Calculated properties

Formula & Space group & System & Method & Remark & Result & lab value \\
\hline
tetragonal Au2 F12 Mg1 & P-4m2, no. 115 & - & B3LYP & - & theoretical lowest direct bandgap 3.542 eV & - \\
rhombohedral Au1 F2 Li1 & R-3m, no. 166 & - & HSE06 & - & theoretical lowest direct bandgap 3.691 eV; direction-averaged hole mass m_h (harmonic mean) 0.534 m_e & - \\
hexagonal Fe2 Ga2 S5 & P63/mmc, no. 194 & - & r2SCAN+rVV10 & - & theoretical lowest direct bandgap 0.822 eV & - \\
Cd2Hg3S2Te3 & Cm & - & HSE06 & - & theoretical lowest direct bandgap 0.236 eV & - \\
Li3BiO4 & I-42m & - & HSE06 & - & theoretical lowest direct bandgap 3.122 eV; direction-averaged hole mass m_h (harmonic mean) 1.192 m_e & - \\
Ga4Al3As7 & R3 & at 6 GPa & B3LYP & doubtful: the result may owe much to the strain of another method's geometry & theoretical lowest direct bandgap 2.877 eV & - \\
orthorhombic Ga1 In1 O4 Sr1 & Imma, no. 74 & - & r2SCAN & - & theoretical lowest direct bandgap 2.404 eV & - \\
YSc4GaN6 & P3m1 & - & HSE06 & - & theoretical lowest direct bandgap 2.183 eV; Hill-averaged shear modulus G_H 127.0 GPa; Young's modulus (Voigt–Reuss–Hill average) 317.0 GPa; second-order elastic constant C11 407.5 GPa; second-order elastic constant C12 127.9 GPa; second-order elastic constant C13 94.17 GPa & - \\
CH6F6N3As & R-3m & at 1.5 GPa & B3LYP & - & theoretical lowest direct bandgap 5.231 eV & - \\
triclinic Cl1 I5 Na1 Nb1 & P1, no. 1 & - & PBEsol & - & theoretical lowest direct bandgap 0.605 eV & - \\
B2SbAs & Cm & +3% uniaxial strain along [100] & GW (G0W0@r2SCAN) & - & theoretical lowest direct bandgap 1.157 eV & - \\
trigonal Al2 As1 In4 P5 & P3m1, no. 156 & biaxially strained by +0.8% in the (0001) plane & HSEsol & - & theoretical lowest direct bandgap 1.467 eV & - \\
Ca3YNP2 & Immm & - & PBEsol & - & theoretical lowest direct bandgap 0.747 eV & - \\
AgF2H & R-3m & - & WC & - & theoretical lowest direct bandgap 1.482 eV & - \\
Ag2CdZn3Ga2S8 & P1 & - & HSE06 & - & theoretical lowest direct bandgap 2.667 eV & - \\
α-Ga2O3 & - & +2.4% (10-10) biaxial strain, out-of-plane dimension fixed & HSE06 & - & theoretical lowest direct bandgap 4.226 eV; energy relative to the unstrained structure 16.63 meV atom⁻¹; mean in-plane normal stress in the tension-positive convention 11.22 GPa & unstrained Ga2O3 (α (corundum), R-3c): smallest direct gap 5.3 eV \\
orthorhombic C1 S2 & Pbcn, no. 60 & - & EV93 & - & theoretical lowest direct bandgap 3.241 eV & - \\
Mg2Pb2SbPAs2 & P1 & - & HSE06 & - & theoretical lowest direct bandgap 0.340 eV & - \\
LaInOSe2 & Aem2 & - & DSH & - & theoretical lowest direct bandgap 1.873 eV & - \\
monoclinic C14H8Se2 & P21/c, no. 14 & - & LDA & - & theoretical lowest direct bandgap 2.314 eV & - \\
I1 N1 Th1 & - & ultrathin sheet & HSE06 & - & theoretical lowest direct bandgap 3.860 eV & - \\
orthorhombic BaSi2 & - & pressure: 8 GPa & LDA & - & theoretical lowest direct bandgap 0.546 eV & BaSi2 (Pnma): smallest direct gap 1.39 eV (film, 500 nm, 295 K, direct absorption edge from photocurrent spectrum) \\
CaZnCdSeO6 & R3 & on the lattice of CaZnCdTeO6 & B3PW91 & doubtful: a control may not isolate what it is meant to, or may not be quite as described & theoretical lowest direct bandgap 3.200 eV & - \\
SrCaZr2O6 & P4/mmm & - & PBEsol & - & theoretical lowest direct bandgap 3.357 eV & - \\
wolframite-type ZnWO4 & - & pressure: 20 GPa & HSE06 & - & theoretical lowest direct bandgap 4.481 eV & - \\
Pb6SiO8 & F-43m & - & HSE06 & - & theoretical lowest direct bandgap 3.477 eV & - \\
monoclinic C4 Cl6 Ge2 O4 Ru1 & P21/c, no. 14 & pressure: 3 GPa & HSEsol & - & theoretical lowest direct bandgap 4.349 eV & - \\
rhombohedral Cd1 Ga1 P1 Se1 & R3m, no. 160 & - & evGW@r2SCAN & - & theoretical lowest direct bandgap 1.803 eV & - \\
delafossite CuGaO2 & - & +1.5% uniaxial strain parallel to [11-20] & PBE0 & - & theoretical lowest direct bandgap 4.498 eV & unstrained CuGaO2 (Pna21): band gap 1.47 eV (powder, diffuse reflectance absorption edge) \\
tetragonal Al2 As2 Ga3 Sb3 & I-4m2, no. 119 & - & HSE06 & - & theoretical lowest direct bandgap 0.958 eV & - \\
monoclinic Cs1 Na1 S2 Zn1 & C2/c, no. 15 & +3% uniaxial strain parallel to [100] & r2SCAN0 & - & theoretical lowest direct bandgap 4.526 eV & - \\
rock-salt NaF & Fm-3m & +1.6% biaxial strain in the (001) plane, other dimensions held & TASK & - & theoretical lowest direct bandgap 10.17 eV & unstrained NaF (Fm-3m): band gap 11.5 eV \\